MoTaSe$_{4}$ (Cm), under biaxial strain of -2% in the (100) plane | PBE+D3(BJ) | computed bandgap 0.00 eV
FeRu (Cm), under biaxial strain of +1% in the (001) plane | DFT (PBEsol) (remark: doubtful) | longest Fe bond length in the first coordination shell 2.653 Å | perpendicular strain ε$_{⊥}$ along the (001) normal -0.817 %
Ru$_{2}$WTi (P4/mmm) | r2SCAN meta-GGA | D(E) averaged from about 0.2 eV below to about 0.2 eV above E$_{F}$ 0.647 states/eV per atom | average band velocity magnitude at E$_{F}$ 4.904 10⁵ m/s
SnHfSe$_{4}$, 2D sheet | SevenNet-l3i5 (machine-learned potential) | ΔE$_{f}$ -0.84 eV atom⁻¹
MnTe (P63/mmc), +2.4% biaxial strain in the (0001) plane | DFT-LDA | average band velocity magnitude at E$_{F}$ 3.019 10⁵ m/s | largest local spin magnetic moment μ$_{spin}$ 4.238 μB | ΔE vs. the undeformed cell 6.757 meV per atom | average in-plane normal stress (+ tensile, − compressive) 2.045 GPa [experimental value: MnTe (P63/mmc): ordered moment = 4.62 μB (for Mn, at 2 K, by neutron diffraction, on a single crystal)]
PdNi3Ge2Si2 (Pm) | PET-OMat-S (machine-learned potential) | lowest ω$_{opt}$(Γ) (< 0 if imaginary) 112.1 cm⁻¹
lanthanum gallate (LaGaO$_{3}$) (Imma) | DFT (PBEsol) | volume per atom 11.7 Å³ per atom [experimental value: LaGaO3 (Pnma): volume = 11.78 Å³/atom (diffraction)]
LaBi2FeO6 (R3), at 5 GPa | r2SCAN meta-GGA | unit-cell parameter a 5.908 Å | lattice constant c 14.04 Å | D$_{calc}$ 8.315 g/cc | mean nearest-neighbour (NN) spacing 2.122 Å | shortest Fe–neighbor distance in the first coordination shell 1.991 Å | longest Fe bond length in the first coordination shell 2.124 Å
cubic lead titanate (Pm$\bar{3}$m), Pm-3m starting model | DFT (PBE) | modulus of rigidity (Hill average) 91.02 GPa | VRH Young's modulus 232.2 GPa | energy difference ΔE with respect to the P4mm phase 41.22 meV per atom | Hill-averaged Poisson ratio 0.276 | longitudinal wave velocity of the polycrystalline aggregate 6.041 km s⁻¹ [experimental value: PbTiO3 (P4mm): Young's modulus = 81 GPa (298 K); PbTiO3 (tetragonal perovskite, P4mm): Poisson's ratio = 0.2]
Nb$_{4}$CAs$_{3}$ (P3m1) | PET-MAD-S 1.6 (machine-learned potential) | C44 147.0 GPa | Hill-averaged Poisson ratio 0.254 | longitudinal wave velocity of the polycrystalline aggregate 6.314 km s⁻¹ | shear sound speed (polycrystalline) 3.624 km s⁻¹ | elastic Debye temperature θ$_{D}$ 475.9 K
ordered Ga$_{0.5}$Al$_{0.5}$Sb (R3m) | DFT (PBE) | modulus of rigidity (Hill average) 28.85 GPa | VRH Young's modulus 71.81 GPa | C11 90.07 GPa | C12 27.81 GPa | C13 22.65 GPa
Ti2WGe6 (C222), -1.5% biaxial strain in the (001) plane | MACE-MPA-0 (machine-learned potential) | volume per atom 15.4 Å³ per atom
zinc-blende CdS (F-43m) | DFT (PBE) | volume per atom 26.1 Å³ per atom [experimental value: volume = 24.81 Å³/atom (diffraction)]
rock salt mercury telluride (Fm$\bar{3}$m) | r2SCAN meta-GGA | D(E) averaged from about 0.2 eV below to about 0.2 eV above E$_{F}$ 0.584 states/eV per atom | average band velocity magnitude at E$_{F}$ 7.720 10⁵ m/s | energy difference ΔE with respect to the P3221 phase 113.0 meV per atom
wurtzite gallium phosphide | r2SCAN+D4 (remark: doubtful) | electron band mass 0.19 mₑ [experimental value: GaP (F-43m): electron mass = 0.25 m_e (n-type, cyclotron mass, B along [100], pulsed-field cyclotron resonance)]
NiFeMo$_{4}$B$_{4}$ (C2/m) | SevenNet-l3i5 (machine-learned potential) | ΔE$_{f}$ -0.50 eV atom⁻¹